DFT results

rhombohedral HoMo6Se8 (holmium molybdenum selenide) (space group R-3, No. 148)
functional: r2SCAN+rVV10
formation energy: -0.84 eV/atom

orthorhombic intermetallic NaBa2Au3 (space group Cmmm, No. 65)
functional: r2SCAN
volume: 29.1 Å³/atom

SrCuSeF (space group P4/nmm)
functional: r2SCAN+rVV10 with independent particles and HSE06's gap, where absorption reaches 1 per μm
photon energy at which absorption reaches 1 per μm: 2.63 eV

rhombohedral RbGeBr3 (space group R3c, No. 161)
functional: r2SCAN+rVV10
volume: 33.5 Å³/atom
measured: RbGeBr3 (Pna21): volume 34.80 Å³/atom (diffraction)

triclinic KLiMoO4 (potassium lithium molybdenum oxide) (space group P1, No. 1)
functional: r2SCAN
net magnetic moment: 0.00 μB/atom

TlGaSe2 (space group I4/mcm)
functional: r2SCAN+rVV10
formation energy: -0.68 eV/atom

trigonal K2HfSe3 (potassium hafnium selenide) (space group P-31m, No. 162)
functional: r2SCAN+rVV10
formation energy: -1.54 eV/atom

monoclinic Tl2ZnBr4 (thallium zinc bromide) (space group P2_1, No. 4)
functional: r2SCAN
volume: 33.7 Å³/atom

tetragonal intermetallic Lu2MgPd3 (space group P4/mmm, No. 123), wavelength: 633, thickness: 10
functional: PBEsol
mean absorption of a small sphere in water from 700 to 1350 nm: 5.1 μm² per μm³
mean ε2 of the transitions between bands from 800 to 2500 nm: 27.5

cubic Tl2HfCl6 (thallium hafnium chloride) (space group Fm-3m, No. 225)
functional: r2SCAN
electronic permittivity: 3.76

cubic TlSb (thallium antimonide) (space group Fm-3m, No. 225)
functional: PBEsol
volume: 29.0 Å³/atom
measured: TlSb (Pm-3m): volume 28.76 Å³/atom (diffraction)

monoclinic TcSO6F (space group P2_1/c, No. 14)
functional: an independent-particle absorption spectrum (r2SCAN+rVV10, shifted to HSE06's gap)
birefringence at 589 nm: 0.328
refractive index at 589 nm: 1.99
calculated height of the onset of absorption above the band gap: 0.05 eV